Simulation summary

Compound & Symmetry & Case & Method & Remark & Theoretical band gap [eV] & observed \\
\hline
Hg3SeTe2 & P3m1, trigonal & - & DFT-LDA & - & 0.00 & - \\
Ca2MgWO6 (calcium magnesium tungstate) & P21/c, monoclinic & - & HSE06@PBE & - & 5.20 & - \\
B2 AuMg(110) slab & - & slab thickness = 14.0 Å & DFT (PBE) & - & 0.00 & - \\
BiSbTe3 & R-3m, rhombohedral & - & PBE+D3(BJ) & doubtful: the gap is so narrow that the bands may be crossed or inverted & 0.07 & - \\
ordered WGe0.5Si0.5(11-20) slab & P-6m2, hexagonal & slab thickness = 6.3 Å & r2SCAN meta-GGA & - & 0.00 & - \\
GeSiN2O & Cm & - & HSE06 hybrid DFT & - & 5.07 & - \\
Hf2PS2Cl & - & two-dimensional (2D) nanosheet & DFT (PBE) & - & 0.19 & - \\
SnAg2BaSe4(001) slab & I222, orthorhombic & slab thickness = 8.6 Å & HSE06@PBE & - & 1.83 & bulk SnAg2BaSe4 (I222): band gap 1.42 eV (298 K, diffuse reflectance) \\
9R-zinc sulfide & - & - & HSE06+D3(BJ) & - & 3.67 & ZnS (sphalerite, F-43m): band gap 3.6 eV (at Γ) \\
hcp Cd & P63/mmc & (0001) surface, 22.6 Å film & DFT (PBEsol) & - & 0.00 & bulk Cd (P63/mmc): band gap 0 eV (a metal, no gap) \\
Pt3TeSe5 & - & two-dimensional (2D) nanosheet & HSE06 hybrid DFT & - & 1.83 & - \\
TiIn2MgN4 & P-6m2, hexagonal & - & HSE06 hybrid DFT & - & 1.30 & - \\
Lu2S3 & R-3c & (0001) surface, 12.0 Å film & r2SCAN+rVV10 & - & 2.67 & bulk Lu2S3 (R-3c): band gap 3.44 eV (295 K, optical absorption edge) \\
rock-salt tin selenide(110) slab & - & slab thickness = 19.2 Å & HSE06 hybrid DFT & doubtful: the step to a band edge, which was taken from another method's bands, may not hold here & 0.00 & bulk SnSe (orthorhombic Pnma layered): band gap 0.83 eV (295 K, near-infrared absorption spectroscopy) \\
Sb2SeTe2 & R3m, rhombohedral & two-dimensional (2D) nanosheet, 1-layer & HSE06@PBE & - & 1.18 & bulk Sb2SeTe2 (alloy, R-3m): band gap 0.42 eV (98 K, FTIR) \\
Ag2SeO4 (silver selenate) & Fddd, orthorhombic & - & r2SCAN meta-GGA & - & 0.79 & - \\